We ran PBEsol on MgZrAuZn (space group F-43m, #216) and found that its cell volume per atom is 17.7 Å3/atom.
When calcite-type cadmium carbonate (at p = 6 GPa) is calculated with r2SCAN, the cell volume per atom is 11.0 Å3/atom. When CdCO3 (R-3c) at ambient pressure is measured, the volume is 11.39 Å³/atom (diffraction).
We ran r2SCAN+D3(BJ)-ATM on Ga6ScAlO12 (space group R-3, #148) and found that its cell volume per atom is 10.0 Å3/atom.
When CuP (space group Cmcm) is calculated with PBEsol, the cell volume per atom is 14.6 Å3/atom.
We ran HSE06 on ScTiPd4Al2 (space group P4/mmm, #123) and found that its cell volume per atom is 15.5 Å3/atom.
We ran HSE06 on Cs2KRbPt2C4 (space group Cm, #8) ((010) plane strained biaxially by -1%) and found that its cell volume per atom is 27.4 Å3/atom.
We ran PET-OMat-S (machine-learned potential) on InGa3AlSb5 (space group R3m, #160) and found that its cell volume per atom is 31.4 Å3/atom.
When BaRu2O6 (space group P-31m) is calculated with PET-OMat-S (machine-learned potential), the cell volume per atom is 15.3 Å3/atom.
We ran r2SCAN+D3(BJ) on CuSnO3 (copper(II) stannate) (space group Pmma, #51) and found that its cell volume per atom is 11.5 Å3/atom.
We ran r2SCAN on Nb4CuAg (space group P4mm) and found that its cell volume per atom is 16.9 Å3/atom.
When Mg4ZnO5 (space group I4/m, #87) ((100) plane strained biaxially by +0.5%) is calculated with rigid-ion Morse (force field), the cell volume per atom is 9.5 Å3/atom.
We ran r2SCAN on Cu2CdSnS2Se2 (space group Fmm2, #42) and found that its cell volume per atom is 22.8 Å3/atom.
We ran HSE06 on Mn2RuAl3 (space group P4/mmm, #123) and found that its cell volume per atom is 14.5 Å3/atom.
When Zr2N (space group I41/amd, #141) ((001) plane strained biaxially by +1.5%) is calculated with mBEEF, the cell volume per atom is 16.5 Å3/atom.
When Al2B3N4As (space group Imm2, #44) is calculated with PBEsol, the cell volume per atom is 9.1 Å3/atom.
We ran r2SCAN+SOC on Cu3Zn (space group I4/mmm, #139) and found that its cell volume per atom is 11.9 Å3/atom.
We ran AM05 on Sr2CdO3 (space group I4/mmm) and found that its cell volume per atom is 15.7 Å3/atom.
When La2Ti2O7 (lanthanum dititanate) (space group C2/m, #12) is calculated with vdW-DF3-opt2, the cell volume per atom is 16.5 Å3/atom. Experimentally, La2Ti2O7 (P21) has a volume of 12.65 Å³/atom (diffraction).
We ran HSE06 on B3PAsSb (space group P3m1) (at 2 GPa) and found that its cell volume per atom is 14.1 Å3/atom.
We ran Stillinger-Weber (force field) on Cd2HgZnSe3S (space group Pmm2, #25) ((001) plane strained biaxially by +2.4%) and found that its cell volume per atom is 26.3 Å3/atom.
We ran MS1 on RbF2 (space group I4/mmm, #139) and found that its cell volume per atom is 19.9 Å3/atom.
When Ta2AgCl12 (space group P-1, #2) is calculated with HSE06+D3(BJ), the cell volume per atom is 25.0 Å3/atom.
We ran r2SCAN on ZrAgGa5 (space group P4/mmm) and found that its cell volume per atom is 18.2 Å3/atom.
We ran r2SCAN on chalcopyrite BeGeAs2 and found that its cell volume per atom is 19.8 Å3/atom.